Simulation summary

Cr2FeCo9N3 [P-3m1] by MS-B86bl => ΔE_f 0.1 eV/atom
orthorhombic NiBaGe2 [Cmcm, #63] by DFT-r2SCAN => ΔE_f -0.5 eV/atom
VAu6Zn [P4/mmm] by MACE-MPA-0 (machine-learned potential) => ΔE_f 0.0 eV/atom
monoclinic Co4V3TaGe4 [Pm, #6] by AM05 (remark: doubtful: it includes the strain energy of another functional's geometry) => ΔE_f -0.4 eV/atom
Rb2PbTe2 [Ibam] by DFT-PBEsol => ΔE_f -0.7 eV/atom
cubic GaLa [Pm-3m, #221] by PET-MAD-S 1.6 (machine-learned potential) => ΔE_f -0.6 eV/atom
trigonal RhSeBr [P3m1, #156] by BEEF-vdW => ΔE_f -0.5 eV/atom
cubic AgPt4U [F-43m, #216] by PET-OMat-S (machine-learned potential) => ΔE_f -0.5 eV/atom
trigonal Al2In4N3As3 [P3m1, #156] by DFT-r2SCAN => ΔE_f -0.1 eV/atom
rhombohedral Ga5P4As [R-3m, #166] by MACE-MPA-0 (machine-learned potential) => ΔE_f -0.1 eV/atom
hexagonal V3Hf2N5 [P-6m2, #187] by SevenNet-l3i5 (machine-learned potential) => ΔE_f -1.1 eV/atom
hexagonal TaHf5 [P-62m, #189] by r2SCAN+rVV10 => ΔE_f 0.1 eV/atom
tetragonal InSc2SrGe [I4mm, #107] by BEEF-vdW => ΔE_f -0.4 eV/atom
tetragonal BiSbO4 [I41/amd, #141] by MS0 => ΔE_f -1.2 eV/atom
monoclinic MnHf2Se3S3 [Cm, #8] by r2SCAN+rVV10 (remark: doubtful: it includes the strain energy of another functional's geometry) => ΔE_f -1.4 eV/atom
orthorhombic In2Se [Pnnm, #58] by DFT-PBEsol => ΔE_f -0.2 eV/atom
rhombohedral SnIn3Cu8 [R3m, #160] by DFT-r2SCAN => ΔE_f 0.0 eV/atom
cubic AlSb [Pa-3, #205] by DFT (LDA) => ΔE_f -0.1 eV/atom; vs measured: AlSb (F-43m): formation enthalpy = -50.2 kJ/mol
trigonal CrV2S4Se2 [P3m1, #156] by r2SCAN-L (remark: doubtful: it includes the strain energy of another functional's geometry) => ΔE_f -0.8 eV/atom
Ag5Pd3 [P2/m] by MACE-MPA-0 (machine-learned potential) => ΔE_f 0.0 eV/atom
tetragonal AuMnSc2C [P4/mmm, #123] by DFT (LDA) (remark: not the ground state; doubtful) => ΔE_f -0.6 eV/atom
La2Pt3Hg3 [Amm2] by MACE-MPA-0 (machine-learned potential) => ΔE_f -0.6 eV/atom
monoclinic Ag2LiRbSe2 [C2/m, #12] by DFT-PBEsol => ΔE_f -0.6 eV/atom
monoclinic MnCu2SiSSe3 [Cm, #8] by TPSS (remark: doubtful: it includes the strain energy of another functional's geometry) => ΔE_f -0.3 eV/atom
trigonal VTiS4 [P-3m1, #164] by rVV10 => ΔE_f -1.2 eV/atom
B2 RuSi by DFT-PBEsol => ΔE_f -0.7 eV/atom; vs measured: RuSi (phase not stated): formation enthalpy = -84.098 kJ/mol
trigonal PbInScBr6 [P312, #149] by DFT-HSE06 (remark: doubtful: it includes the strain energy of another functional's geometry) => ΔE_f -1.4 eV/atom
monoclinic NiRu2PtGe4 [Pm, #6] by SOGGA11 => ΔE_f -0.4 eV/atom
Li3PO4 [Pnma] by DFT-PBEsol => ΔE_f -2.5 eV/atom; vs measured: Li3PO4 (Pmn21): formation enthalpy = -2096 kJ/mol (powder, 298.15 K, evaluated thermochemical data)
CaLaPTe [R3m] by DFT-HSE06 => ΔE_f -1.8 eV/atom
SnSbO4 [I-4m2] by DFT-r2SCAN => ΔE_f -1.5 eV/atom
rhombohedral La2SeH4 [R-3m, #166] by vdW-DF-C09 => ΔE_f -1.1 eV/atom